Computed values

At the DFT-r2SCAN level, cubic K2NiF6 (Fm-3m) shows a formation energy of -2.50 eV/atom. In the lab, it shows a formation enthalpy of -1963 kJ/mol (at 298 K, by solution calorimetry).
According to DFT-PBE, orthorhombic TaMnP (Pnma) has a density of 11.38 g/cm³, an energy above competing phases of -47 meV/atom, a cohesive energy of 5.95 eV/atom and a states at Fermi level of 0.69 per eV per atom.
At the DFT-r2SCAN level, orthorhombic KB2H7 (P2_12_12_1) shows a magnetic moment of 0.00 μB/atom.
At the r2SCAN+rVV10 level, triclinic LiAgB2O4 (P1) shows a calculated band gap of 1.93 eV.